Simulation summary

| Formula | Space group | Case | Functional | Result | expt. |
|---|---|---|---|---|---|
| MoSeTe | Pmn21 | - | DFT (LDA) | bulk modulus 118 GPa | - |
| As2BiGaSe2Te4 | Pm | on the lattice of BiAs2SbSe2Te4 | MVS | theoretical bandgap 0.28 eV | - |
| HfS6TaZr | R3 | - | optB88-vdW | density of states within about 0.2 eV of the Fermi energy 0.420 states/eV per atom | - |
| hcp Pt | P63/mmc | - | CHGNet 0.3.0 (machine-learned potential) | bulk modulus 225 GPa | Pt (fcc, Fm-3m): bulk modulus = 276 GPa (298 K, annealed) |
| C2HgN2O2 | Cmce | - | r2SCAN+D3(BJ) | unit-cell parameter a 5.357 angstrom; length of lattice vector b 10.57 angstrom; c 7.413 angstrom; ρ 4.502 g/cm^3; mean nearest-neighbour distance 1.307 angstrom | a = 5.47, b = 10.376, c = 7.7 Å (295 K, X-ray diffraction, on the paper's own axes), density = 4.42 g/cm³ (fulminate) |
| BiGaSn | I4mm | +0.5% biaxial strain in the (100) plane | SCAN | density of states within about 0.2 eV of the Fermi energy 0.486 states/eV per atom; ⟨v_F⟩ 11.27 10⁵ m/s | - |
| YNi2Ge2 | P4/nmm | on the lattice of YPt2Ge2 | DFT-HSE06 | density of states within about 0.2 eV of the Fermi energy 0.427 states/eV per atom | - |
| Cu4In2Ni5Sb | P3m1 | - | vdW-DF3-opt1 | density of states within about 0.4 eV of the Fermi energy 0.652 states/eV per atom | - |